PtVSi in #216 by GGA-PBEsol => magnetic moment 0.33 μB per atom
NaLiAu2I2Br4 in P1 by r²SCAN => calculated widest gap near the Fermi level 1.694 eV, calculated gap between filled and empty levels 0.581 eV
scheelite-type hafnium germanate, neutral germanium vacancy defect (VGe), 24-atom simulation cell by GGA-PBEsol => net spin moment of the cell 4 μB
ZnPbCl6, sheet by DFT-LDA => electron affinity 6.49 eV
AlSb in F-43m by GGA-PBEsol => formation energy -0.13 eV per atom; vs measured: formation enthalpy = -12.44 kcal/mol (sphalerite, 298 K, extrapolated from 800 K with constant ΔCp, solid-electrolyte emf)
Li7TaO6 in R3, Ni substituting for Li (site 3 of 3), 14.3% Ni by HSEsol (remark: doubtful) => calculated widest gap near the Fermi level 3.313 eV
ZnLi2 in #160, (11-20) surface plane, 5.7 Å thick film by PBE+D4 => density of states within about 0.2 eV of the Fermi level 0.450 states/eV per atom
InAlS3 in Cc by DFT-LDA => hole mass (harmonic mean over directions) 1.314 m_e
ScAlN2 in P3m1, (11-20) surface, 10.0 Å film by revPBE (remark: doubtful: it includes the strain energy of another functional's geometry) => surface energy 1.34 J/m²
Zn3CdO4 in #156, (11-20) surface plane, 5.0 Å thick film by GGA-PBE => electron affinity 4.60 eV
Pt2STe in #160, ultrathin sheet, thickness of 2 layers by PBE+D3(BJ) => density of states within about 0.2 eV of the Fermi level 0.523 states/eV per atom
GaTi2, (10-10)-oriented film, thickness ~8 Å, Ag replacing the outermost Ga atoms by GGA-PBEsol => mean distance to the nearest neighbour 2.563 Å, height between the outermost atoms 6.580 Å, distance from a replaced site to the nearest atom of the rest of the film 2.597 Å
antifluorite magnesium germanide in #225, neutral germanium vacancy defect (VGe), 24-atom supercell, Mg-rich conditions by GGA-PBEsol (remark: doubtful) => formation energy 1.50 eV
Ru2TaTi in #123, (110) surface plane, 8.7 Å thick film by GGA-PBEsol => surface energy 2.56 J/m²
MgWO4 in I41/amd, (110) surface, 9.5 Å film by GGA-PBEsol => calculated band gap 3.90 eV; vs measured: bulk MgWO4 (wolframite, monoclinic, P2/c): band gap = 4.06 eV
Sn2SeTe in #166, (11-20) surface plane, 8.7 Å thick film by DFT-LDA => ionization energy 4.79 eV